When cubic rhenium trioxide (Pm-3m) (+1.5% [111] uniaxial strain, lateral dimensions fixed) is calculated with DFT-PBEsol, the phonon-limited resistivity at 300 K is 5.6 μΩ cm. Measurements on unstrained ReO3 (Pm-3m) find a resistivity of 9.2 μΩ cm (295 K).
When the Sr-Zr-Pt compound SrZrPt2 (P4/mmm) is calculated with DFT-PBEsol, the phonon-limited resistivity at 300 K is 17.0 μΩ cm.
When LuTe (lutetium monotelluride) (P4/nmm) is calculated with DFT-r2SCAN (remark: doubtful), the phonon-limited resistivity at 300 K is 97.8 μΩ cm.
When Zr4Ga2CN (P-3m1) is calculated with DFT-r2SCAN, the phonon-limited resistivity at 300 K is 32.9 μΩ cm.
We ran DFT-r2SCAN on fcc iridium (-2.25% [111] uniaxial strain, lateral dimensions fixed) and found that its phonon-limited resistivity at 300 K is 4.2 μΩ cm. When unstrained Ir (fcc, Fm-3m) is measured, the resistivity is 4.7 μΩ cm.
We ran DFT-r2SCAN on YScAl6 (P-6m2) and found that its phonon-limited resistivity at 300 K is 17.4 μΩ cm.
When ScSbSe (P4/nmm) is calculated with DFT-PBEsol, the phonon-limited resistivity at 300 K is 14.6 μΩ cm.
When AuC2SV4 (P-6m2) is calculated with DFT-PBEsol, the phonon-limited resistivity at 300 K is 40.5 μΩ cm.
When strontium scandium aluminum oxide (Sr2ScAlO6) (Fm-3m) is calculated with DFT-PBEsol, the phonon-limited resistivity at 300 K is 38.9 μΩ cm.
When calcium indium oxide (Ca3InO) (Pm-3m) (under 6 GPa) is calculated with DFT-r2SCAN, the phonon-limited resistivity at 300 K is 37.1 μΩ cm.
We ran DFT-PBEsol on Mg2AuAg (Fm-3m) (started as I4/mmm) and found that its phonon-limited resistivity at 300 K is 4.6 μΩ cm.
We ran DFT-PBEsol on Ti3Cu (Pm-3n) and found that its phonon-limited resistivity at 300 K is 51.7 μΩ cm.